Q: What does r2SCAN give for FePO4 (P1)?
A: The maximum local magnetic moment is 3.76 μ_B, the magnetization is 0.00 T and the E(lowest non-FM order) − E(FM) is -25 meV per magnetic atom.
Experimentally, FePO4 (Pnma) has an ordered moment of 4.15 μB (for Fe, at 2 K, by neutron diffraction, on a powder).

Q: What does PBE give for LaPt2B (P6222) (no spin)?
A: The D_calc is 12.49 g/cm^3, the cohesive energy Ec is 6.31 eV per atom and the D(EF) is 0.28 per eV per atom.